B2 MgSc was studied in PET-OMAD-S (machine-learned potential), where its atomic volume equals 22.6 A^3/atom.
Within LAK, sudburyite (PdSb) [P63/mmc] is found to have an atomic volume of 22.3 A^3/atom. Experiment gives PdSb (P63/mmc) a volume of 20.10 Å³/atom (diffraction).
Within GFN1-xTB (tight binding), c-BAs (biaxially strained by +2.25% in the (001) plane) is found to have an atomic volume of 13.5 A^3/atom. As measured, unstrained BAs (F-43m) has a volume of 13.63 Å³/atom (diffraction).
Within r2SCAN+rVV10, wurtzite AlN (biaxially strained by +1% in the (0001) plane) is found to have an atomic volume of 10.5 A^3/atom. In the lab, unstrained AlN (P63mc) shows a volume of 10.43 Å³/atom (diffraction).
Nb2SC MAX phase [P63/mmc] was studied in AM05, where its atomic volume equals 13.5 A^3/atom.
Janus SnSSe [P3m1, trigonal] was studied in LDA, where its atomic volume equals 22.9 A^3/atom.
NaCl-type MgSe (-1.5% [110] uniaxial strain) was studied in PET-MAD-S 1.6 (machine-learned potential), where its atomic volume equals 20.3 A^3/atom.
Within GGA-PBEsol, Al3NP2 [Imm2] is found to have an atomic volume of 16.5 A^3/atom.
Within SCAN, Li3Au [Fm-3m, cubic] is found to have an atomic volume of 14.8 A^3/atom. As measured, it has a volume of 15.64 Å³/atom (diffraction).
Within GGA-PBE, W3Ni [Pm-3m] is found to have an atomic volume of 14.9 A^3/atom.
Zr3NbC4 [Pm-3m, cubic] was studied in GGA-PBEsol, where its atomic volume equals 12.2 A^3/atom.
hcp Zr (at a pressure of 1.5 GPa) was studied in GGA-PBEsol, where its atomic volume equals 22.2 A^3/atom. As measured, Zr (P63/mmc) at ambient pressure has a volume of 23.28 Å³/atom (diffraction).
tetragonal KHF2 (at a pressure of 16 GPa) was studied in LDA, where its atomic volume equals 9.7 A^3/atom. When KHF2 (I4/mcm) at ambient pressure is measured, the volume is 13.68 Å³/atom (diffraction).
marcasite FeS2 [Pnnm] was studied in PET-OMAD-S+D3(BJ) (machine-learned potential), where its atomic volume equals 12.7 A^3/atom. Measurements on FeS2 (Pnnm) find a volume of 13.61 Å³/atom (diffraction).
Within GGA-PBE, TiAl [P-6m2] is found to have an atomic volume of 16.7 A^3/atom.
Within GGA-PBEsol, HgH2 [P42/mnm, tetragonal] is found to have an atomic volume of 14.6 A^3/atom.
fcc Ir [Fm-3m] (+3% biaxial strain in the (001) plane) was studied in GGA-PBEsol, where its atomic volume equals 14.6 A^3/atom. In experiments on unstrained Ir (Fm-3m), the volume is 14.15 Å³/atom (diffraction).
soda niter (NaNO3) was studied in MACE-MPA-0 (machine-learned potential), where its atomic volume equals 13.3 A^3/atom. Experiment gives it a volume of 12.48 Å³/atom (293 K, diffraction).
Within CHGNet 0.3.0 (machine-learned potential), nickeline (NiAs) is found to have an atomic volume of 14.4 A^3/atom. Experimentally, it has a volume of 14.07 Å³/atom (diffraction).
Within GGA-PBEsol, A-La2O3 (at a pressure of 7.5 GPa) is found to have an atomic volume of 15.0 A^3/atom. When La2O3 (Ia-3) at ambient pressure is measured, the volume is 18.62 Å³/atom (diffraction).
Within r²SCAN, hexagonal Ag2O [P-3m1] is found to have an atomic volume of 14.2 A^3/atom. Measurements on Ag2O (Pn-3m) find a volume of 17.50 Å³/atom (diffraction).
WAlC2 [P3m1, trigonal] was studied in optB88-vdW, where its atomic volume equals 12.7 A^3/atom.
Within LDA, antiperovskite Ca3NSb (+1.6% [001] uniaxial strain) is found to have an atomic volume of 21.7 A^3/atom. When unstrained Ca3NSb (Pm-3m) is measured, the volume is 22.87 Å³/atom (diffraction).
zinc-blende GaAs [F-43m] (at 2 GPa) was studied in GGA-PBEsol, where its atomic volume equals 22.1 A^3/atom. When GaAs (F-43m) at ambient pressure is measured, the volume is 22.59 Å³/atom (diffraction).
Within GGA-PBE, NiAs-type IrSn [P63/mmc] is found to have an atomic volume of 19.9 A^3/atom. Experiment gives IrSn (P63/mmc) a volume of 19.05 Å³/atom (diffraction).
Within AM05, VCr3 [Fm-3m, cubic] is found to have an atomic volume of 11.4 A^3/atom.
Within PET-OMat-S (machine-learned potential), wurtzite CdS [P63mc] (at 1 GPa) is found to have an atomic volume of 25.7 A^3/atom. Measurements on CdS (P63mc) at ambient pressure find a volume of 25.12 Å³/atom (diffraction).
Within GFN1-xTB (tight binding), B3AlP4 [P3m1, trigonal] is found to have an atomic volume of 14.2 A^3/atom.
Within GFN1-xTB (tight binding), B2NAs [P-4m2] (+2% biaxial strain in the (001) plane) is found to have an atomic volume of 9.8 A^3/atom.
fcc Ca [Fm-3m] was studied in r²SCAN, where its atomic volume equals 43.1 A^3/atom. Experiment gives Ca (Fm-3m) a volume of 43.63 Å³/atom (299 K, diffraction).
face-centered cubic Pd (+2.4% [001] uniaxial strain) was studied in GFN1-xTB (tight binding), where its atomic volume equals 15.9 A^3/atom. When unstrained Pd (Fm-3m) is measured, the volume is 14.71 Å³/atom (diffraction).
Within r²SCAN, HfTaC2 [P4/mmm, tetragonal] is found to have an atomic volume of 11.7 A^3/atom.